Computed values

| compound | symmetry | case | measured | functional | remark | result |
|---|---|---|---|---|---|---|
| YVO4 | I41/amd | - | - | r2SCANh | the highest of several in any direction | Γ-point LO phonon wavenumber 988 cm^-1 |
| Tl2Hg3Te4 | C2/c | on the r2SCAN+rVV10 structure | optical gap = 0.9 eV (at an unstated temperature) | G₀W₀@r2SCAN | - | calculated smallest direct band-gap energy E_g,dir 1.46 eV |